DFT-r2SCAN predicts that intermetallic Mn₆FeNi in Pm-3 (remark: doubtful) has a cell volume per atom of 10.4 Å^3/atom.
DFT-PBEsol predicts that a two-dimensional structure of Ge₂Bi₃SbTe₈ (both in-plane lattice constants changed by -1.5%) has an average nearest-neighbor distance of 2.969 Å, a vertical distance between the top and bottom atoms of 11.08 Å, a d_min(Bi–first shell) of 3.012 Å and a first-shell Bi bond distance (max.) of 3.235 Å.
HSE06@PBE predicts that TaNbO5 in Pmc21 has a calculated electronic band gap of 4.59 eV.
DFT-PBEsol predicts that lanthanum copper oxysulfide in P4/nmm (+2% biaxial strain in (001), no Poisson relaxation) has a wavenumber of the lowest-lying optical phonon at the Brillouin zone centre (negative if imaginary) of 59.70 cm-1, an average ε∞ of 7.606 and a directionally averaged long-wavelength refractive index of 2.758.
HSE06@PBE gives zinc-blende BP in F-43m a calculated lowest direct bandgap of 4.313 eV. In the lab, BP (F-43m) shows a smallest direct gap of 4.25 eV (film, photo- and electroreflectance).
PBE+D3(BJ) predicts that AgIn2Bi2 in I4mm has a cell volume per atom of 25.9 Å^3/atom.
WC predicts that intermetallic Al₂Pt in P4/mmm has a cell volume per atom of 17.5 Å^3/atom. Experimentally, Al2Pt (Fm-3m) has a volume of 17.20 Å³/atom (diffraction).
DFT-PBE predicts that a two-dimensional structure of VMn₂SbSe₅ has a near-Fermi-level density of states (DOS, window half-width ≈ 0.2 eV) of 0.512 states/eV per atom, a spin polarization near EF of 58.01 % and a largest local spin magnetic moment μ_spin of 4.050 Bohr magnetons.
HSE06@PBE gives the potassium platinum carbide K₂PtC₂ in P-3m1 a calculated electronic band gap of 1.68 eV.
DFT-PBEsol predicts that the yttrium gallium aluminum nitride YGaAl₆N₈ in Pm has a volumetric mass density of 3.939 g/cc, an average nearest-neighbor distance of 1.911 Å, a lattice parameter a of 5.548 Å, a length of lattice vector b of 3.192 Å, a unit cell dimension c of 10.29 Å and an angle between the a and c axes of the conventional cell of 90.16 °.
SevenNet-l3i5 (machine-learned potential) predicts that In₂NAs in R3m (+1% biaxial strain in (11-20), no Poisson relaxation) has an energy relative to the unstrained structure of 2.137 meV atom⁻¹ and an average in-plane stress (tensile positive) of 1.538 GPa.
PBE+D3 gives intermetallic InAlBi₂ in R3m (remark: doubtful) a near-Fermi-level density of states (DOS, window half-width ≈ 0.2 eV) of 0.051 states/eV per atom.
DFT-PBE predicts that MoFeB in Fmmm (+3% biaxial strain in the (001) plane) has a cell volume per atom of 11.3 Å^3/atom.
DFT-PBEsol predicts that ZrNbTi2Si4 in Pmmm has a cell volume per atom of 15.3 Å^3/atom.
PBE+D3(BJ) predicts that NbMoS₂Se₂ in P3m1 has a volumetric mass density of 5.952 g/cc, an average nearest-neighbor distance of 2.475 Å, a lattice parameter a of 3.287 Å, a unit cell dimension c of 12.26 Å and an average nearest-neighbor distance at the 6-coordinate Nb site of 2.515 Å.
DFT (LDA) predicts that the cadmium zinc oxide CdZnO₂ in R-3m (remark: doubtful) has a near-Fermi-level density of states (DOS, window half-width ≈ 0.2 eV) of 0.016 states/eV per atom.